Simulation summary

Li₂PtC₂ (No. 164) by HSE06 -> net magnetization 0.00 Bohr magnetons per atom
Al₂H₃F₃ (No. 155) by DD-r2SCANH -> calculated energy gap 7.81 eV
Fr₂CsH₃ (No. 164) by HSE06 -> calculated min. direct gap 3.42 eV
Ba₄Bi₂Cd₂O₁₀(O₂) (No. 8) by r2SCAN -> net magnetization 0.00 Bohr magnetons per atom
GaAlTe₅ (No. 82) by r2SCAN+rVV10 -> shear elastic modulus 21 GPa, Young's modulus of elasticity 48 GPa
Hf₃MoAl₂ (No. 164), (101̄0) surface plane by r2SCAN -> γ_surf 2.23 J/m²
K₂PdP₂ (No. 63) by r2SCAN+rVV10 (remark: the magnetic order is undecided) -> largest local moment 0.10 μ_B, magnetic polarization J 0.06 T, abs((N_↑ − N_↓)/(N_↑ + N_↓)) at EF 25 %
Be2SiO4 (R-3) by first-order quasi-harmonic phonons in HSE06 (with r2SCAN's k-mesh correction) -> V(300 K) from first-order QHA with HSE06 8.88 Å³/atom, degree of cancellation of the positive part of the thermal expansion by negative-γ phonon modes at 300 K with the HSE06 hybrid functional 4 %; vs expt.: volume 8.82 Å³/atom (diffraction)